First-principles data

GGA-PBEsol gives Hg4ZnS5 (I-4m2, No. 119) (+0.5% [100] uniaxial strain) a volume of 24.0 A^3/atom.
When Se (P21/c) is measured, the volume is 30.13 Å³/atom (diffraction). rev-vdW-DF2 predicts that Se (C2/m, No. 12) has a volume of 28.5 A^3/atom.